First-principles data

When La2DyAg [I4/mmm] is calculated with r2SCAN, the net spin moment is 1.23 μB per atom.
We ran PBEsol on TiHfPb2O6 [Fm-3m, #225] and found that its frequency of the lowest Γ-point optical mode (negative values denote imaginary frequencies) is -131.8 1/cm.
When Ni7VGe2 [I4/mmm, #139] (under 6 GPa) is calculated with HSE06, the calculated electronic band gap is 0.00 eV.
We ran HSE06 on IrCo2TiSi5 [P3m1, #156] ((0001) plane strained biaxially by +0.5%) and found that its calculated electronic band gap is 0.00 eV.
When Ir2EuSb2 [I4/mmm, #139] (keeping the EuNi2Sb2 lattice) is calculated with PBEsol, the mean nearest-neighbor separation is 2.698 Å and the mean bond length between the Ir site and its 4 nearest neighbours is 2.541 Å.
We ran PBEsol on Pb2Rb2AsP [R3m, #160] and found that its ΔEf is -0.28 eV atom⁻¹.
When As2SSe2 [R-3m, #166] is calculated with LAK (remark: doubtful), the conduction-band effective mass is 0.17 m_e.
We ran MACE-MPA-0 (machine-learned potential) on W3Mo3Ni2 [P4mm] (+4.5% shear strain between [001] and [110]) and found that its strain energy is 8.705 meV atom⁻¹ and its shear stress τ is 4.273 GPa.
We ran PET-OMat-S (machine-learned potential) on La2N [P6_3mc, #186] (remark: without LO-TO splitting) and found that its top zone-centre optical mode is 347 1/cm.
We ran r2SCAN on BePb2SSe2 [I4mm, #107] and found that its density is 6.785 g/cc, its mean nearest-neighbor separation is 2.411 Å, its unit-cell edge length a is 4.185 Å, its unit-cell parameter c is 17.14 Å and its mean bond length between the Be site and its 6 nearest neighbours is 2.688 Å.
We ran PBEsol on Ti3MgC [Pm-3m, #221] (keeping the MgZr3C lattice) and found that its reflectivity R(λ = 589 nm) is 59.80 %, its index of refraction at 589 nm is 2.787, its optical constant k at λ = 589 nm is 3.660, its index of refraction at 193 nm is 1.175 and its optical constant k at λ = 193 nm is 1.360.
When α-germanium(II) sulfide (+5.4% [100]/[010] shear strain) is calculated with PBEsol0, the calculated smallest valence-to-conduction band gap at the same k-point is 2.365 eV. When unstrained GeS (Pnma) is measured, the smallest direct gap is 1.6 eV (single crystal, room-temperature absorption).